Calculated properties

Sb2B3N5 (R3m) (+1% uniaxial strain along [0001]) was studied in SevenNet-l3i5 (machine-learned potential), where its average volume per atom equals 10 Å^3/atom. GeHfO₈Sn₂ (Pm) was studied in r2SCAN+rVV10, where its average volume per atom equals 13 Å^3/atom. WMoS4 (P-6m2) (+1.5% biaxial strain in the (0001) plane) was studied in PBE+D3(BJ), where its average volume per atom equals 18 Å^3/atom. Within PET-OMat-S (machine-learned potential), Bi₂FeO₆Sc (R3) is found to have an average volume per atom of 13 Å^3/atom. O₄SiZr (P-6m2) was studied in PET-OMat-S (machine-learned potential), where its average volume per atom equals 24 Å^3/atom. In experiments on O4SiZr (I41/amd), the volume is 10.86 Å³/atom (diffraction). AlGaIn₂O₆ (Cm) (uniaxial strain ∥ [010]: +1.6%) was studied in PET-OMAD-S+D3(BJ) (machine-learned potential), where its average volume per atom equals 11 Å^3/atom. defect chalcopyrite CdAl2Te4 (I-4) (+2% uniaxial strain along [100]) was studied in PBEsol+D3(BJ), where its average volume per atom equals 30 Å^3/atom. LaYAl2O6 (R32) (+1% uniaxial strain along [0001]) was studied in DFT (PBE), where its average volume per atom equals 11 Å^3/atom.